Calculated properties

According to PBEsol, TiGeSi [C2/c] (-0.8% (001) biaxial strain) has a longest Si bond length in the first coordination shell of 2.804 Å and a strain along the (001) plane normal of 0.244 %. At the PBEsol level, β-Si₃N₄ (+0.8% (0001) biaxial strain) (remark: without LO-TO splitting) shows a highest-frequency Γ mode without LO–TO splitting of 1026 1/cm. In the lab, unstrained Si3N4 (P63/m) shows a highest zone-centre phonon of 1047 cm⁻¹ (Raman). At the PBEsol level, Sr₂ZrTiO₆ [P4mm] shows a theoretical bandgap energy of 2.52 eV. At the LDA level, CuSn [P6/mmm] shows an atomic volume of 18.2 Å3/atom. When CuSn (P63/mmc) is measured, the volume is 19.33 Å³/atom (diffraction). At the AM05 level, c-ZrO₂ shows a theoretical bandgap energy of 3.24 eV. When ZrO2 (Fm-3m) is measured, the band gap is 5.7 eV (cubic). According to GFN1-xTB (tight binding), GeSi2N4 [Pm] has a m_h* (harmonic average over directions) of 1.972 m_0. According to PET-OMat-S (machine-learned potential), CoGe [F-43m] has a formation energy from the elements of 0.48 eV/atom. At the r²SCAN level, CoNi₂ [P-3m1] (+4.5% shear, axes [1-100] and [0001]) shows a density of states within about 0.2 eV of the Fermi energy of 1.009 states/eV per atom, a mean carrier speed at the Fermi energy of 3.578 10⁵ m/s, a near-E_F spin polarization of -72.81 %, a largest local magnetic moment (spin contribution) of 1.917 Bohr magnetons, an E_strain of 4.694 meV atom⁻¹ and a tangential stress of 3.079 GPa. According to r²SCAN, Cd₄SSeTe₂ [P3m1] has a density of 5.449 g/cm3, a mean nearest-neighbor separation of 2.680 Å, a length of lattice vector a of 4.448 Å, a c of 14.51 Å and a mean Cd-site bond distance (CN = 4) of 2.727 Å. According to PBEsol, Si₄C₃Ge [Pm] has a minimum distance from Si to its nearest neighbors of 1.855 Å and a longest Si bond length in the first coordination shell of 2.282 Å. At the PBE level, HfMnIr2B2 [P-62m] shows a formation energy from the elements of -0.66 eV/atom. According to rVV10, PbSiCTe [R3m] (at 1 GPa) has an atomic volume of 26.4 Å3/atom. According to LDA, ScN [P6₃/mmc] (remark: doubtful: the gap is so narrow that the bands may be inverted) has an average electron effective mass of 0.31 m_0. At the PBE level, Pb₂ZrTiO₆ [P4mm] (uniaxially strained by +1.5% along [100], zero transverse strain) shows an average electron effective mass of 0.87 m_0. According to WC, CaSn₂ZnSe₄ [P4mm] (at 2 GPa) has a density of states within about 0.2 eV of the Fermi energy of 0.212 states/eV per atom. At the r²SCAN level, Co2SbVO6 [Cmcm] shows a net magnetization of 0.00 μB/atom. According to HSE06, a sheet of WSSe (isotropic in-plane strain of +2%) (remark: doubtful) has a CBM depth below vacuum of 4.35 eV. According to revTPSS, Hf₃Zn [Pmm2] has a density of states within about 0.2 eV of the Fermi energy of 0.858 states/eV per atom and a mean carrier speed at the Fermi energy of 2.181 10⁵ m/s. At the bond-order (force field) level, Cd₂SeTe [R3m] shows an elastic constant C44 of 18.48 GPa. At the SevenNet-l3i5 (machine-learned potential) level, ZrTaNb₂N₄ [P3m1] (-1.2% (0001) biaxial strain) shows an atomic volume of 11.0 Å3/atom. According to PET-OMAD-S (machine-learned potential), KRbAu₂ [Fm-3m] has a shear modulus (VRH average) of 8.77 GPa, a Hill-averaged Young's modulus of 22.61 GPa, an elastic constant C11 of 25.81 GPa, an elastic constant C12 of 13.82 GPa, an elastic constant C44 of 11.32 GPa and a ν_H of 0.288. According to PBEsol, Y₃CF₅ [P-62m] (at 4 GPa) has an average electron effective mass of 0.43 m_0. At the PBE level, a sheet of MoS₂ (isotropic in-plane strain of +1%) shows an E_strain of 2.785 meV atom⁻¹ and an average in-plane stress (tensile positive) of 1.587 N/m. According to r²SCAN, MgHg2SeTe2 [P3m1] has a lowest q = 0 optical phonon frequency ν_opt (minus sign if imaginary) of 17.52 1/cm.